First-principles data

Within phonons alone in r2SCAN, at 300 K, YZr4Ru5 in P4/mmm is found to have an electron mean free path λ at 300 K (r2SCAN, with any SOC correction) of 33.8 nm and a phonon-limited electrical resistivity at 300 K of 6.10 micro-ohm cm.
The (114) surface of Li2CdTiO4 in I-42m was studied in r2SCAN, where its surface energy equals 1.08 J/m2.
The (11-23) surface of Pd20Te7 in R-3 was studied in r2SCAN, where its surface energy equals 0.94 J/m2.
Within HSE06+D3, Ca2CdSb2 in Pnma is found to have an average volume per atom of 27.6 Å³ per atom. Measurements on it find a volume of 29.25 Å³/atom (120 K, diffraction).
BaSr4O5 in R-3m was studied in r2SCANh (remark: without LO-TO splitting), where its highest Γ-point phonon frequency equals 458 cm^-1.
Within Boltzmann equation in PET-MAD, on a structure that the potential relaxed and DFT didn't, Cu2HgSiSe3S in Cm (temperature: 300) is found to have an off-diagonal fraction κ_OD/κ_L at 300 K (phonon Boltzmann transport, MLFF) of 8.94 %, a Γ_4ph/Γ_total of heat-carrying modes (300 K, BTE, ML potential) of 23.0 %, a Λ_50 at 300 K (phonon BTE, MLIP) of 31.4 nm, a 300 K lattice thermal conductivity (LTC) along a from the Peierls–Boltzmann equation using a machine-learned potential of 1.19 W/mK, a κ_ph,b (300 K, MLIP + BTE) of 1.21 W/mK and a c-axis lattice thermal conductivity at 300 K from the Boltzmann transport equation with a machine-learned potential of 1.14 W/mK.
testibiopalladite (PdSbTe) was studied in PBEsol, where its K_0 equals 95 GPa.
Within r2SCAN, Bi3TaO7 in P-1 is found to have an ion-clamped dielectric constant (r²SCAN) of 5.41.
Within ensemble Monte Carlo (on r2SCAN's valleys corrected by HSE06), ZnAl2GeN4 in I-42m is found to have an electron drift velocity at 100 kV/cm of 1.96 10⁷ cm/s.
Within r2SCAN, the (100) surface of Ni7PdGe8 in P-1 (no spin) is found to have a surface energy of 1.39 J/m2.
La4Ce7O20 in P-1 was studied in r2SCAN, where its ΔE_f equals -3.71 eV atom⁻¹.
MgO was studied in HSE06, where its ΔE_f equals -2.80 eV atom⁻¹. When it is measured, the formation enthalpy is -601.7 kJ/mol (NaCl type, 298 K).
Dy2Mn12P7 in P-6 was studied in r2SCAN, where its crystallographic density D_x equals 6.75 g/cm^3, its ΔE vs. competing phases equals -15 meV/atom and its total density of states (TDOS) at E_F equals 0.53 per eV per atom.
TiMoTc2 in Fm-3m was studied in PBEsol, where its resistivity ρ at 300 K equals 10.5 micro-ohm cm.
Within r2SCAN, the (100) surface of TlPaO3 in Pm-3m is found to have a surface energy of 0.78 J/m2.
cubic perovskite RbZnF3 in Pm-3m was studied in r2SCAN, where its ΔE_f equals -2.82 eV atom⁻¹.
The (10-11) surface of Sc3GaN2 in P63/mmc was studied in r2SCAN, where its surface energy equals 1.56 J/m2.
1T-TiSe2 in P-3m1 was studied in r2SCAN+rVV10, where its net magnetization equals 0.00 μB/atom.
Y4Ga2O in Cmce was studied in r2SCAN, where its crystallographic density D_x equals 5.26 g/cm^3, its ΔE vs. competing phases equals 69 meV/atom, its crystal binding energy relative to isolated atoms equals 4.89 eV atom⁻¹ and its total density of states (TDOS) at E_F equals 0.24 per eV per atom.
orthorhombic perovskite NaSbO3 was studied in r2SCAN, where its ΔE_f equals -1.74 eV atom⁻¹.
Within r2SCAN, the (112) surface of La2CoSb4 in P-4m2 is found to have a surface energy of 0.81 J/m2.
Within r2SCAN+rVV10, Ca3Rh2Bi3 in P4/mmm (remark: the magnetic order is undecided) is found to have a net magnetization of 0.10 μB/atom.
In2SbAs in I-42d was studied in HSE06+D3, where its ΔE_f equals -0.20 eV atom⁻¹.
Cd3ZnSe4 in P-43m was studied in HSE06, where its calculated direct gap E_g^dir equals 1.66 eV and its calculated band gap with SOC equals 1.52 eV.